Computed values

formula	space group	functional	result	observed
Ba₂Mg(BO₃)₂	R3̄m	HSE06	mean atomic volume 12.5 Å3/atom	volume 12.38 Å³/atom (diffraction)
BaSi₂	P6/mmm	r2SCAN, from the optical spectrum	conduction-electron plasma energy 5.27 eV	-